1. trigonal TiTaNbN3 in P3m1, no. 156: PET-OMAD-S (machine-learned potential) Hill-averaged shear modulus G_H 129.9 GPa, Hill-averaged Young's modulus 339.0 GPa, elastic tensor component C11 453.4 GPa, elastic tensor component C12 154.6 GPa, elastic tensor component C13 249.5 GPa, elastic tensor component C33 393.3 GPa
2. wurtzite AlAs in P63mc: PBEsol Hill-averaged shear modulus G_H 37.99 GPa, Hill-averaged Young's modulus 96.98 GPa, elastic tensor component C11 128.2 GPa, elastic tensor component C12 50.64 GPa, elastic tensor component C13 36.43 GPa [experiment: AlAs (F-43m): shear modulus 44 GPa, Young's modulus 116 GPa]
3. LiCdPtSn in F-43m: MACE-MPA-0 (machine-learned potential) Hill-averaged shear modulus G_H 22.17 GPa, Hill-averaged Young's modulus 61.05 GPa, elastic tensor component C11 93.51 GPa, elastic tensor component C12 77.34 GPa, elastic tensor component C44 42.32 GPa, Poisson's ratio (Voigt–Reuss–Hill average) 0.377
4. hexagonal W3Mo2N5 in P-6m2, no. 187: PET-MAD-S 1.6 (machine-learned potential) Hill-averaged shear modulus G_H 116.5 GPa, Hill-averaged Young's modulus 311.2 GPa, elastic tensor component C11 498.0 GPa, elastic tensor component C12 195.6 GPa, elastic tensor component C13 218.7 GPa, elastic tensor component C33 590.6 GPa
5. cubic cesium hexachlororhenate in Fm-3m, no. 225: PBEsol Hill-averaged shear modulus G_H 6.53 GPa, Hill-averaged Young's modulus 16.52 GPa, elastic tensor component C11 18.77 GPa, elastic tensor component C12 8.17 GPa, elastic tensor component C44 7.51 GPa, highest spin magnetic moment among all atomic sites 2.286 Bohr magnetons
6. zinc-blende InSb in F-43m: PBE Hill-averaged shear modulus G_H 19.08 GPa, Hill-averaged Young's modulus 48.79 GPa, elastic tensor component C11 53.68 GPa, elastic tensor component C12 28.19 GPa, elastic tensor component C44 25.01 GPa, Poisson's ratio (Voigt–Reuss–Hill average) 0.278 [experiment: shear modulus 24.2 GPa (zincblende, isotropic polycrystal average), Young's modulus 61.9 GPa (zincblende, isotropic polycrystal average), C11 67.2 GPa (ZnS type, single crystal, adiabatic), C12 36.7 GPa (single crystal, 298 K, adiabatic), C44 30.2 GPa (single crystal, 300 K), Poisson's ratio 0.298 (isotropic average of measured elastic constants)]
7. cubic In3GaP4 in P-43m, no. 215: r2SCAN+rVV10 Hill-averaged shear modulus G_H 39.18 GPa, Hill-averaged Young's modulus 100.1 GPa, elastic tensor component C11 110.1 GPa, elastic tensor component C12 57.39 GPa, elastic tensor component C44 51.10 GPa
8. hexagonal B2NP in P-6m2, no. 187: GFN1-xTB (tight binding) (remark: doubtful: it relaxed to a cell whose proportions differ from the given one's by over 8%) Hill-averaged shear modulus G_H 15.76 GPa, Hill-averaged Young's modulus 45.08 GPa, elastic tensor component C11 398.9 GPa, elastic tensor component C12 395.8 GPa, elastic tensor component C13 11.91 GPa, elastic tensor component C33 29.66 GPa